GeSSe (Ima2), on the lattice of SiSSe by MGGAC -> directionally averaged hole effective mass (harmonic mean) 1.916 m₀
TiTaSnS<sub>6</sub> (titanium tantalum tin sulfide) (Cm, no. 8), on the lattice of HfTaSnS6 by r2SCAN+rVV10 -> calculated VBM–CBM gap 0.00 eV
C<sub>22</sub>H<sub>12</sub>S<sub>4</sub> (P-1, no. 2) by r2SCAN+rVV10+SOC (remark: doubtful: the cell isn't fully relaxed) -> formation energy 0.02 eV atom⁻¹
As1 Li3 S1 Se3 (Cm, no. 8) by PET-OMat-S (machine-learned potential) -> softest optical mode frequency at q = 0 (negative if unstable) 57.22 cm-1
Hf4 In1 Pt4 Sb2 Tl1 (I-4, no. 82) by SCAN+rVV10 -> calculated VBM–CBM gap 1.08 eV
Hf<sub>3</sub>Zr<sub>2</sub>N<sub>4</sub> (hafnium zirconium nitride) (C2/m, no. 12), -1.2% biaxial strain in the (001) plane by DFT (r2SCAN) -> lattice constant a 10.46 angstrom, cell parameter along the b axis 3.160 angstrom, length of lattice vector c 7.963 angstrom, theoretical density 11.12 g/cc, average distance from each atom to its closest neighbor 2.216 angstrom, shortest N–neighbor distance in the first coordination shell 2.196 angstrom
MgSn<sub>5</sub>O<sub>6</sub> (magnesium tin oxide) (P4mm, no. 99), at 1.5 GPa by rev-vdW-DF2 -> directionally averaged hole effective mass (harmonic mean) 1.491 m₀
PbTiO3 (R3c) by hybrid DFT (HSE06) -> optical absorption threshold at 10 per micron 4.210 eV, optical reflectivity at a wavelength of 589 nm 20.46 %, refractive index at a wavelength of 589 nm 2.652, imaginary part of the refractive index at 589 nm 0.000, refractive index at a wavelength of 193 nm 2.374, imaginary part of the refractive index at 193 nm 1.722 [lab value: PbTiO3 (P4mm): refractive index 2.668 (ceramic, at 633 nm, 300 K, ellipsometry)]
Ni<sub>12</sub>InSi<sub>3</sub> (nickel indium silicide) (P4/mmm, no. 123) by hybrid DFT (HSE06) -> average DOS within approximately ±0.4 eV of the Fermi level 0.502 states/eV per atom
Ag<sub>2</sub>MgSnS<sub>4</sub> (silver magnesium tin sulfide) (I-42m, no. 121) by MS-PBEl (remark: doubtful: it includes the strain energy of another functional's geometry) -> formation energy -0.50 eV atom⁻¹
B1 H4 Na1 (Cmcm, no. 63) by DFT (LDA) -> formation energy -0.42 eV atom⁻¹ [lab value: B1 H4 Na1 (Fm-3m): formation enthalpy -188.6 kJ/mol (298 K)]
ordered Hf<sub>0.5</sub>Zr<sub>0.5</sub>SiAs (P4mm, no. 99) by PET-OMAD-S (machine-learned potential) -> formation energy -0.82 eV atom⁻¹
ordered Ba<sub>0.5</sub>Sr<sub>0.5</sub>ZrO<sub>3</sub> (Pmma, no. 51), Pmma order with 33% unlike pairs by DFT (r2SCAN) -> formation energy -3.64 eV atom⁻¹
Sr<sub>2</sub>RhFeGe<sub>2</sub> (strontium rhodium iron germanide) (P-4m2, no. 115) by GAM -> formation energy -0.11 eV atom⁻¹
InSnCu<sub>2</sub> intermetallic (P-3m1, no. 164), P-3m1 order with 75% unlike pairs by PET-OMat-S (machine-learned potential) -> formation energy 0.00 eV atom⁻¹
Ti<sub>2</sub>V<sub>2</sub>C<sub>3</sub> (titanium vanadium carbide) (C2/m, no. 12), -1.5% biaxial strain in the (001) plane by DFT (r2SCAN) -> maximum first-shell bond length around carbon 2.154 angstrom, strain component in the direction normal to (001) 0.819 %
ordered In<sub>0.8</sub>Al<sub>0.2</sub>As (Cm, no. 8), +1.5% biaxial strain in the (100) plane by hybrid DFT (HSE06) -> calculated E<sub>g</sub>^dir 0.633 eV, E<sub>strained</sub> − E<sub>unstrained</sub> 4.443 meV per atom, mean in-plane stress (negative in compression) 1.738 GPa
BaCu<sub>2</sub>Ga<sub>2</sub> intermetallic (P4/nmm, no. 129) by r2SCAN-L (remark: doubtful: it includes the strain energy of another functional's geometry) -> formation energy -0.25 eV atom⁻¹
C<sub>8</sub>H<sub>7</sub>BrO<sub>2</sub> (P-1, no. 2), at 6 GPa by r2SCAN+D4 -> CBM effective mass 4.07 m₀
Ca<sub>4</sub>TiN<sub>4</sub> (calcium titanium nitride) (P-1, no. 2), -1% uniaxial strain along [001] by DFT (r2SCAN) -> lattice constant a 5.993 angstrom, cell parameter along the b axis 6.044 angstrom, length of lattice vector c 8.885 angstrom, theoretical density 3.100 g/cc, average distance from each atom to its closest neighbor 2.149 angstrom, shortest Ti–neighbor distance in the first coordination shell 1.934 angstrom [lab value: Ca4TiN4 (P-1): a = 5.976, b = 6.013, c = 8.988 Å (crystal structure determination, on the paper's own axes)]
Sb2 Se5 (C2/m, no. 12) by BEEF-vdW (remark: doubtful: it includes the strain energy of another functional's geometry) -> formation energy -0.07 eV atom⁻¹
Cd2 S2 Se1 Zn1 (P3m1, no. 156) by DFT (r2SCAN) -> CBM effective mass 0.14 m₀
ordered Rh<sub>5</sub>Si<sub>0.5</sub>Ge<sub>2.5</sub> (Pm, no. 6) by MS-PBEl (remark: doubtful: it includes the strain energy of another functional's geometry) -> formation energy -0.56 eV atom⁻¹
ScPtCuGa intermetallic (F-43m, no. 216) by PET-OMat-S (machine-learned potential) -> V/N 15.8 Å³ per atom